First-principles data

compound & symmetry & case & theory & remark & result & observed \\
\hline
HfTaNbC3 & Imm2 & (010) surface, 6.7 Å film & PBEsol & - & average distance from each atom to its closest neighbor 2.178 Å; film thickness measured between the outermost atomic centers 4.604 Å; shortest interatomic distance d$_{min}$ 2.081 Å & - \\
orthorhombic ZnMgO$_2$ & #59 & (010) slab, t$_{film}$ = 4.2 Å & revPBE+D3(BJ) & - & calculated bandgap 2.24 eV & Mg0.5Zn0.5O (alloy): band gap = 4.5 eV (film, metastable solid solution) \\
cubic CsCl & #221 & (110) slab, t$_{film}$ = 14.0 Å & HSE06@PBE & - & calculated direct band gap 5.734 eV & bulk CsCl (Pm-3m): band gap = 8.3 eV \\
AlSb & - & (110) slab, t$_{film}$ = 15.4 Å & r²SCAN & doubtful: it includes the strain energy of another functional's geometry & surface energy σ 0.65 J/m² & - \\
monoclinic TiGeSi & #14 & (010) slab, t$_{film}$ = 7.3 Å & PBE & - & electronic density of states near the Fermi level (within about 0.2 eV) 0.777 states/eV per atom & - \\
tetragonal NiCoFe$_2$ & #123 & - & LDA & - & electronic density of states near the Fermi level (within about 0.4 eV) 1.225 states/eV per atom; DOS spin polarization near E$_F$ -67.71 %; maximum atom-resolved spin moment 2.662 μB & - \\
monoclinic InTeI & #14 & - & PET-OMAD-S+D3(BJ) (machine-learned potential) & doubtful: it relaxed to a cell whose proportions differ from the given one's by over 8% & volume per atom 34.3 A^3/atom & volume = 38.96 Å³/atom (diffraction) \\
tetragonal CoFe$_2$Mn & #99 & - & PET-OMat-S (machine-learned potential) & without LO-TO splitting & highest phonon wavenumber at q = 0 (without LO–TO splitting) 277 1/cm & - \\
δ-H$_4$NBr & - & (110) slab, t$_{film}$ = 5.6 Å & TPSS & doubtful: it includes the strain energy of another functional's geometry & surface energy σ 0.13 J/m² & - \\
rhombohedral Al$_4$PAs$_3$ & #160 & Ga replacing Al (GaAl) (site 1 of 4), biaxial ε$_∥$ = +3% in (0001) ({111} in cubic indices), 1/16 substitution & PET-OMat-S (machine-learned potential) & - & substitution energy E$_{sub}$ 0.39 eV & - \\
orthorhombic MgSnO$_2$ & #39 & 2D slab, layer number N = 1 & rev-vdW-DF2 & - & ionisation energy 5.28 eV & - \\
beta-H$_2$CdO$_2$ & - & neutral Cd vacancy defect (VCd), (0001) biaxial strain ε = -1.6% (indexed on the ordered crystal's axes), 45 atoms per cell, elemental reference states & PBE+D3 & doubtful: it includes the strain energy of another functional's geometry & defect formation energy 4.59 eV & - \\
TiNiSi2 & Pmm2 & Zn substituting for Si (site 1 of 2), 1 in 16 & r²SCAN & - & substitution energy E$_{sub}$ -0.14 eV & - \\
monoclinic GeCSi$_6$ & #8 & - & LDA & - & volume per atom 17.5 A^3/atom & - \\
monoclinic Al$_5$In$_3$P$_8$ & #8 & Ga replacing Al (GaAl) (site 4 of 5), substitution level 1/10 & PET-OMat-S (machine-learned potential) & - & substitution energy E$_{sub}$ 0.45 eV & - \\
C49 HfSi2 & Cmcm & - & PBEsol & - & volume per atom 16.0 A^3/atom & volume = 16.23 Å³/atom (diffraction) \\
orthorhombic FeTeS & #31 & (010) slab, t$_{film}$ = 14.6 Å & r²SCAN & doubtful & work function φ 5.10 eV & - \\
monoclinic TaTiSiGe & #8 & - & PET-MAD-S 1.6 (machine-learned potential) & - & volume per atom 15.9 A^3/atom & - \\
tetragonal NiRuZrSi$_2$ & #119 & - & PBE & - & cell length a 3.837 Å; unit-cell edge length c 9.981 Å & - \\
hexagonal TiZrN$_2$ & #187 & neutral N vacancy defect (VN), 36-atom supercell & optB88-vdW & - & electronic density of states near the Fermi level (within about 0.4 eV) 0.339 states/eV per atom & - \\
rhombohedral TlLuSe$_2$ & #166 & neutral Se vacancy defect (VSe), 28-atom simulation cell, with respect to the elemental phases & PBEsol & - & defect formation energy 3.63 eV & - \\
orthorhombic Al$_2$YN$_3$ & #36 & - & HSE06 & - & calculated direct band gap 3.654 eV & - \\
Ag & R-3m & (0001) surface, 7.3 Å film & PBEsol & doubtful: it includes the strain energy of another functional's geometry & surface energy σ 1.03 J/m² & Ag (Fm-3m): mean surface energy = 1.14 J/m² (crystal-vapour) \\
BP & R3m & O substituting for P, 1 in 25 & rVV10 & - & substitution energy E$_{sub}$ -0.16 eV & - \\
monoclinic AlZnIr$_4$B$_4$ & #12 & neutral B vacancy defect (VB) (site 1 of 2), 30-atom supercell & r²SCAN & doubtful: the average over energy may be far from the value at the Fermi level itself, and can even change the other way & electronic density of states near the Fermi level (within about 0.4 eV) 0.187 states/eV per atom & - \\
3R-MoS2 & R3m & sheet, 4 layers & LDA & doubtful & ionisation energy 5.26 eV & MoS2 (2H monolayer, P63/mmc): ionisation energy = 6.02 eV (monolayer, UPS) \\
monoclinic TaYBr$_4$Cl$_4$ & #3 & - & PBE+D3(BJ) & - & ΔE$_{mix}$ vs. P2 YTaCl$_8$ and P2 YTaBr$_8$ 0.977 meV atom⁻¹ & - \\
monoclinic BiSb$_3$Se$_3$Te$_3$ & #6 & 2D slab, 2L & PBE+D3(BJ) & - & calculated bandgap 0.39 eV & - \\
3C-SiC & #216 & Al replacing Si (AlSi), substitution level 1/27 & PBEsol & - & cell length a 4.366 Å; average bond length at the dopant site (4 nearest neighbors) 1.976 Å; volume change per atom 0.616 % & - \\
cubic Ni$_{23}$B$_6$ & #225 & neutral B vacancy defect (VB), 29-atom supercell, B-rich conditions & r²SCAN & doubtful: it includes the strain energy of another functional's geometry & defect formation energy 1.82 eV & - \\
1T-SnSe2 & P-3m1 & sheet, 1 layer & HSEsol & - & calculated bandgap 1.38 eV & bulk SnSe2 (P-3m1): band gap = 1.31 eV (indirect absorption edge at 5-300 K) \\
CrMoB4 & Immm & - & MACE-MPA-0 (machine-learned potential) & - & formation energy -0.31 eV per atom & - \\